Formula	Symmetry	System	Method	Volume [Å³ per atom]	measured
AlClBrI	P21/m	-	rVV10	34.5	-
Sc4AsSe3	Cmmm	+1% biaxial strain in the (001) plane	PET-OMat-S (machine-learned potential)	20.9	-
AgIn3Ga2S4Se4	P-4	-	BLYP	29.1	-
AlB2-type titanium diboride	-	-2.25% uniaxial strain along [11-20]	MS1	8.4	unstrained TiB2 (P6/mmm): volume 8.59 Å³/atom (diffraction)
NiAu2Zn3	P4/mmm	-	optPBE-vdW	15.1	-
titanium mononitride	P-62m	-	LDA	10.1	TiN (Fm-3m): volume 9.51 Å³/atom (diffraction)
LaAgSe2	P2/m	-	r²SCAN	28.9	-
ScGaAlN3	P3m1	+0.5% uniaxial strain along [1-100]	OFR2	9.7	-